Q: What does PBEsol give for W3RhAl4 (Cmmm)?
A: The bulk modulus is 198 GPa.

Task: estimate the LDA result for ZrPtS3Te (P3m1) (+1% (0001) biaxial strain).
Answer: density of states within about 0.2 eV of the Fermi level 0.238 states/eV per atom, energy relative to the unstrained cell 1.759 meV/atom and mean in-plane stress, positive in tension 1.463 GPa

Task: estimate the PET-OMAD-S (machine-learned potential) result for Hg4BeSeTe4 (R3m) (remark: without LO-TO splitting).
Answer: top optical phonon 461 cm⁻¹

Q: What does PET-OMAD-S+D3(BJ) (machine-learned potential) give for CdZn2Se2Te (Cmc21)?
A: The bulk modulus is 59 GPa.

Task: estimate the revTPSS result for NbFeAs (F-43m).
Answer: mean electron mass 0.30 electron masses

Q: What does HSE12 give for Li2IrIn (F-43m)?
A: The calculated band gap is 0.00 eV.

Task: estimate the PBEsol result for Ba2AgAuSb2 (Pc).
Answer: energy of mixing from BaAgSb and BaAuSb in the I41md structure 1.120 meV/atom

In the lab, Cu2ZnSnSe4 (I-4) shows a thermal conductivity of 3.75 W/(m K) (at slightly above 300 K, on a pressed powder). In the lab, unstrained Cu2ZnSnSe4 (I-4) shows a thermal conductivity of 3.2 W/(m K).
Q: What does PET-MAD-S 1.6 (machine-learned potential) give for kesterite Cu2ZnSnSe4 (I-4) (-1% biaxial strain in the (001) plane)?
A: The mean lattice thermal conductivity at 300 K is 5.761 W/(m K), the lattice thermal conductivity across the c axis at 300 K is 5.667 W/(m K), the lattice thermal conductivity along the c axis at 300 K is 5.950 W/(m K) and the mean lattice thermal conductivity at 300 K with a single isotope of each element is 5.817 W/(m K).

Task: estimate the PET-OMat-S (machine-learned potential) result for Ti3Mo2Zn (P4/mmm).
Answer: energy of formation -0.14 eV per atom

Experiment gives GaN (hexagonal, P63mc) at ambient pressure a band gap of 3.4 eV.
Task: estimate the LDA result for gallium mononitride (P42/mnm) (pressure: 8 GPa).
Answer: calculated smallest direct gap 2.277 eV

Task: estimate the r2SCAN+rVV10 result for CsRbTl2Hg2S4 (P2) (remark: doubtful: it relaxed to a cell whose proportions differ from the given one's by over 8%).
Answer: energy of formation -0.69 eV per atom

Experimentally, GaAl2N3 (alloy, P63mc) has a band gap of 4.87 eV (film, optical transmittance and reflectance).
Q: What does DD-r2SCANH give for GaAl2N3 (P-3m1) (shear strain of +3.6% between the [0001] and [1-100] directions)?
A: The calculated band gap is 4.56 eV.

Experiment gives unstrained PdTe (P63/mmc) a volume of 21.17 Å³/atom (diffraction).
Task: estimate the HSE12 result for kotulskite (PdTe) (P63/mmc) (+2.4% uniaxial strain along [1-100]).
Answer: volume 21.3 Å³ per atom

Q: What does PBEsol give for Mg2Zn3SSe4 (R3m) (+0.8% (10-10) biaxial strain) (remark: without LO-TO splitting)?
A: The top optical phonon is 329 cm⁻¹.

Task: estimate the HSE06 result for ordered Al0.75Ga0.25O (P1) (under uniaxial strain of +1.2% in the [001] direction).
Answer: calculated band gap 3.33 eV

Task: estimate the r²SCAN result for Cu2Al2SeS3 (C2) ([010] axis strained by +2%, remaining dimensions unchanged) (remark: without LO-TO splitting).
Answer: top optical phonon 424 cm⁻¹

Task: estimate the r²SCAN result for Li2Zn3Al (R-3m).
Answer: resistivity from phonons at 300 K (in the basal plane) 12.18 μΩ cm, resistivity from phonons at 300 K (along c) 11.42 μΩ cm, electron-phonon coupling constant λ 0.380 and electrons' mean free path at 300 K 11.96 nm

Q: What does r²SCAN give for hafnium(IV) oxide (Pa-3) (remark: doubtful)?
A: The mean distance to the nearest neighbour is 2.106 Å, the lattice constant a is 5.160 Å and the mean distance from the Hf site to its 6 nearest neighbours is 2.106 Å.

Q: What does HSE06 give for Li5Zn4 (P-3m1)?
A: The calculated band gap is 0.00 eV.

Task: estimate the r2SCAN+SOC result for Co4Ni4AsP3 (I4mm) (pressure: 5 GPa).
Answer: volume 11.0 Å³ per atom

Q: What does r²SCAN give for LT-zirconium(IV) molybdate (under uniaxial strain of +1% in the [010] direction)?
A: The static permittivity is 11.7.

Task: estimate the HISS result for InGaAsSb (Pmm2).
Answer: volume 28.1 Å³ per atom

Q: What does HSE06+D3(BJ) give for WSTe (R3m) (-1% biaxial strain in the (0001) plane)?
A: The calculated band gap is 1.11 eV.

Task: estimate the r²SCAN result for BaCuSb (Cmcm).
Answer: lattice constant a 4.596 Å, lattice constant b 7.958 Å, lattice constant c 9.590 Å, density 6.110 g/cm³, mean distance to the nearest neighbour 2.960 Å and mean distance from Ba to its 12 nearest neighbours 3.576 Å

Q: What does WC give for NiSn (P63/mmc) (under uniaxial strain of -1.5% in the [0001] direction)?
A: The lowest optical phonon at the zone centre (negative if imaginary) is 145.2 cm⁻¹.

Task: estimate the PET-OMat-S (machine-learned potential) result for Sr2Zn3O5 (Immm).
Answer: lowest optical phonon at the zone centre (negative if imaginary) 60.23 cm⁻¹

Q: What does PBEsol give for CaFe2Si2 (Fmmm)?
A: The density of states within about 0.4 eV of the Fermi level is 0.881 states/eV per atom, the spin polarisation near the Fermi level is -37.71 % and the largest spin moment on one atom is 0.726 μB.

Task: estimate the r²SCAN result for InAlP2 (P3m1) (at 2 GPa).
Answer: lattice constant a 3.974 Å, lattice constant c 6.561 Å, density 3.771 g/cm³, mean distance to the nearest neighbour 2.396 Å, shortest distance from P to its first shell of neighbours 2.347 Å and longest distance from P to its first shell of neighbours 2.537 Å

Task: estimate the r²SCAN result for HfV2SiC4 (P3m1) (fixed HfCr2SiC4 cell).
Answer: density of states within about 0.2 eV of the Fermi level 0.516 states/eV per atom

Task: estimate the PET-OMAD-S (machine-learned potential) result for Hg4Cu4As3P (I4mm).
Answer: volume 17.7 Å³ per atom

Task: estimate the r2SCAN-L result for LuAg2In (Fm-3m) (fixed ScAg2In cell).
Answer: density of states within about 0.2 eV of the Fermi level 0.327 states/eV per atom and mean Fermi velocity 7.675 10⁵ m/s

Task: estimate the PBEsol result for Li2GeI4 (C2/m).
Answer: bulk modulus 20 GPa